## ZrNbC2 (Pmmn, orthorhombic), (2+2) SL
MACE-MPA-0 (machine-learned potential) results
shear modulus (Hill average): 178.8 GPa
Young's modulus (Hill average): 446.8 GPa
Poisson's ratio (Hill average): 0.249
longitudinal speed of sound in a polycrystal: 8.707 km/s
transverse speed of sound in a polycrystal: 5.033 km/s
elastic Debye temperature: 721.8 K
expt.: Zr0.5Nb0.5C (alloy, Fm-3m): Young's modulus = 451 GPa (before irradiation)

## wurtzite BP (P63mc), -3.6% biaxial strain in the (11-20) plane
DFT (PBEsol) results
shear modulus (Hill average): 172.4 GPa
Young's modulus (Hill average): 407.4 GPa
energy relative to the unstrained cell: 45.56 meV/atom
mean in-plane stress, positive in tension: -18.36 GPa
Poisson's ratio (Hill average): 0.181
longitudinal speed of sound in a polycrystal: 11.77 km/s
expt.: unstrained BP (F-43m): shear modulus = 136 GPa, Young's modulus = 362 GPa (polycrystal, nanoindentation), Poisson's ratio = 0.15 (polycrystal, derived from nanoindentation modulus and X-ray bulk modulus)